DFT results

cubic O8SnSr6 (Fm-3m) was studied in PET-OMAD-S (machine-learned potential), where its polycrystalline longitudinal elastic wave velocity v_l equals 5.615 km/s, its transverse wave speed c_T in a polycrystalline solid equals 3.213 km/s and its Debye temperature from elastic constants equals 413.0 K.
Within rev-vdW-DF2, tetragonal Al2InRh3 (P4/mmm) is found to have a mean density of states in a window of roughly ±0.2 eV centred on E_F of 0.293 states/eV per atom.
Within HSE12s, monoclinic O8P2SrTi (C2/m) is found to have a mean atomic volume of 12.9 Å^3/atom. As measured, O8P2SrTi (C2/c) has a volume of 12.90 Å³/atom (293 K, diffraction).
tetragonal TiZnZr (I4mm) was studied in HSE06, where its C13 equals 91.35 GPa, its C33 equals 153.3 GPa, its C44 equals 108.9 GPa, its polycrystalline Poisson's ratio ν (Hill average) equals 0.265, its polycrystalline longitudinal elastic wave velocity v_l equals 5.598 km/s and its transverse wave speed c_T in a polycrystalline solid equals 3.164 km/s.